First-principles data

| formula | space group | system | measured | method | remark | result |
|---|---|---|---|---|---|---|
| Al2CTe | I-42d | - | - | DFT-PBEsol | without LO-TO splitting | top zone-centre optical mode 726 cm^-1 |
| Ba2InO3Br | P4/nmm, tetragonal | - | - | DFT-r2SCAN | - | theoretical VBM–CBM gap 2.53 eV |
| Sn7C | Pm, monoclinic | applied [001]–[010] shear of +3.6% | - | DFT-PBEsol | - | wavenumber of the lowest-lying optical phonon at the Brillouin zone centre (negative if imaginary) 18.11 cm^-1 |
| 2H-tungsten diselenide | - | under uniaxial strain of +3% in the [11-20] direction, other dimensions fixed | - | r2SCAN+D3(BJ) | - | strain energy per atom 10.70 meV per atom; uniaxial stress (tension positive) 5.437 GPa |
| GaIn3PAs3 | Cm, monoclinic | - | - | DFT-PBEsol | - | ΔE_f -0.21 eV per atom |
| Sr2Ca2Ru4SiGe3 | I4mm | - | - | MS-B86bl | - | electronic density of states near the Fermi level (within about 0.4 eV) 0.409 states/eV per atom |
| D022 VNi3 | - | - | - | PET-OMat-S (machine-learned potential) | without LO-TO splitting | top zone-centre optical mode 268 cm^-1 |
| YZr2B6 | P6/mmm, hexagonal | - | - | OFR2 | - | electronic density of states near the Fermi level (within about 0.2 eV) 0.173 states/eV per atom |
| BeHgMg2S4 | R3m, rhombohedral | - | - | DFT-r2SCAN | - | harmonic average of the effective mass of holes over crystal directions 0.561 mₑ |
| ThO2 | Fm-3m | -1.5% uniaxial strain along [111] | unstrained ThO2 (Fm-3m): volume 14.57 Å³/atom (diffraction) | DFT-r2SCAN | - | cell volume per atom 14.6 Å^3/atom |
| ZrTi2Si2 | P4/mbm, tetragonal | - | - | DFT-PBEsol | - | intrinsic resistivity at 300 K 22.8 μΩ cm |
| Mn3HgTe4 | P1, triclinic | uniaxially strained by +1.5% along [010] | - | r2SCAN+rVV10 | - | net magnetization 0.00 Bohr magnetons per atom |
| chromium diarsenide (CrAs2) | C2/m, monoclinic | uniaxially strained by +3% along [001] | - | DFT-PBEsol | without LO-TO splitting | top zone-centre optical mode 357 cm^-1 |
| AlGa3P3Sb | P3m1, trigonal | - | - | PET-MAD-S 1.6 (machine-learned potential) | - | bulk modulus K 70 GPa |
| Au2HgGeTe4 | I-42m, tetragonal | - | - | DFT-r2SCAN | - | calculated density 7.714 g/cm^3; average nearest-neighbor distance 2.700 angstrom; a 6.394 angstrom; c 12.40 angstrom; mean Au-site bond distance (CN = 4) 2.719 angstrom |
| MnRe2FeB4 | Pm, monoclinic | - | - | DFT-HSE06 | - | net magnetization 0.85 Bohr magnetons per atom |
| RbNa2TeF | P4/mmm, tetragonal | - | - | DD-r2SCANH | - | theoretical minimum direct energy gap 3.299 eV |
| FeCo2Ga | Fm-3m, cubic | (001) plane strained biaxially by +1.6% | unstrained FeCo2Ga (Fm-3m): saturation moment per atom 1.29 μB | optB86b-vdW | - | net magnetization 1.25 Bohr magnetons per atom |
| Mg3Zn3S2Te2Se2 | Cm, monoclinic | - | - | DFT-PBEsol | doubtful | harmonic average of the effective mass of holes over crystal directions 0.365 mₑ |
| ZnIr2Sn2 | P-3m1 | - | - | DFT-HSE06 | - | wavenumber of the lowest-lying optical phonon at the Brillouin zone centre (negative if imaginary) 78.41 cm^-1 |
| ilmenite-type MnNiO3 | R-3 | - | a = 4.905 Å (ilmenite, 298 K) | DFT-HSE06 | - | a 4.884 angstrom; c 13.62 angstrom; calculated density 5.725 g/cm^3; average nearest-neighbor distance 1.897 angstrom; shortest Mn nearest-neighbour distance 1.873 angstrom; longest Mn bond length in the first coordination shell 1.903 angstrom |
| Ag2Ga2SSe3 | C2, monoclinic | (001) plane strained biaxially by +1.6% | - | DFT-HSE06 | - | a 12.54 angstrom; cell length b 6.100 angstrom; c 5.831 angstrom; calculated density 5.272 g/cm^3; average nearest-neighbor distance 2.425 angstrom; shortest Ga nearest-neighbour distance 2.320 angstrom |
| SrNb2Au2 | I4/mmm, tetragonal | - | - | DFT-HSE06 | - | theoretical VBM–CBM gap 0.00 eV |
| Rb2Na4Ag2S3O | Pm, monoclinic | - | - | DFT-HSE06 | doubtful: the cell and its end members may not have kept one structure | RbNa2AgO2–RbNa2AgS2 mixing energy (Pnnm endmembers as reference) 17.21 meV per atom |